{"formula": "monoclinic TiHf2N3", "sg": "C2/m, No. 12", "xc": "AM05", "calculated band-gap energy [eV]": 0.0}
{"formula": "hexagonal Ca3PBi", "sg": "P-6m2, No. 187", "xc": "AM05", "calculated min. direct gap [eV]": 0.280}
{"formula": "monoclinic ordered Na0.5Li0.5AsSe2", "sg": "Cm, No. 8", "case": "+1% uniaxial strain along [010]", "xc": "DFT-PBEsol", "electron effective mass [m_e]": 0.13}
{"formula": "cubic calcium sulfate", "sg": "F-43m, No. 216", "case": "-2% uniaxial strain along [111]", "xc": "RPBE", "average volume per atom [Å^3/atom]": 26, "measured": "unstrained CaSO4 (Cmcm): volume = 12.76 Å³/atom (diffraction)"}
{"formula": "rhombohedral B5P3As2", "sg": "R3m, No. 160", "case": "+2% biaxial strain in the (0001) plane", "xc": "DFT (r2SCAN)", "electron effective mass [m_e]": 0.33}
{"formula": "monoclinic hafnia", "case": "-0.5% biaxial strain in the (010) plane", "xc": "DFT (LDA)", "electron effective mass [m_e]": 1.20}
{"formula": "rhombohedral VAgTe2", "sg": "R-3m, No. 166", "case": "on the lattice of AgSbTe2", "xc": "SCAN", "DOS within ~0.2 eV of E_F [states/eV per atom]": 0.779, "mean Fermi velocity ⟨v_F⟩ [10⁵ m/s]": 2.171, "spin polarization P close to the Fermi level [%]": 70.19, "max. atomic spin moment m_s [μ_B]": 2.461}
{"formula": "trigonal PtFeSe2", "sg": "P-3m1, No. 164", "xc": "DFT-PBE", "E_form [eV per atom]": 0.0}
{"formula": "trigonal ZrW3S3Se5", "sg": "P3m1, No. 156", "xc": "PBE+D3(BJ)", "DOS within ~0.4 eV of E_F [states/eV per atom]": 0.180}
{"formula": "hexagonal ordered Ni2Si0.25Ge0.75", "sg": "P-6m2, No. 187", "xc": "DFT (r2SCAN)", "DOS within ~0.4 eV of E_F [states/eV per atom]": 0.537}
{"formula": "tetragonal ordered Ba0.5Ca0.5TiO3", "sg": "P4/mmm, No. 123", "case": "+4.5% biaxial strain in the (110) plane", "xc": "DFT (r2SCAN)", "strain along the (110) plane normal [%]": -2.530}
{"formula": "cubic nickel(II) sulfide", "sg": "Fm-3m, No. 225", "xc": "DFT-PBEsol", "DOS within ~0.2 eV of E_F [states/eV per atom]": 0.712, "mean Fermi velocity ⟨v_F⟩ [10⁵ m/s]": 6.553}
{"formula": "hexagonal Ga2Y", "sg": "P6/mmm, No. 191", "case": "-1.5% uniaxial strain along [0001]", "xc": "MACE-MPA-0 (machine-learned potential)", "remark": "without LO-TO splitting", "ω_max(Γ) [cm^-1]": 253}
{"formula": "tetragonal NiCo3Fe4", "sg": "I4/mmm, No. 139", "case": "-2.4% biaxial strain in the (100) plane", "xc": "DFT-PBE", "c-axis length [Å]": 11.06, "mass per unit volume [g/cm^3]": 8.515, "nearest-neighbor distance averaged over all atoms [Å]": 2.403, "distance from cobalt to the closest atom in its first coordination shell [Å]": 2.396, "longest Co–neighbour distance in the first coordination sphere [Å]": 2.480, "strain along the (100) plane normal [%]": 1.787}
{"formula": "monoclinic LiInO", "sg": "C2/m, No. 12", "xc": "PET-OMat-S (machine-learned potential)", "average volume per atom [Å^3/atom]": 17}
{"formula": "monoclinic ordered Ga0.25Al0.75N", "sg": "Pm, No. 6", "case": "+3.6% uniaxial strain along [100]", "xc": "DFT-PBEsol", "elastic strain energy [meV/atom]": 13.06, "longitudinal stress in uniaxial tension (+) or compression (−) [GPa]": 11.04}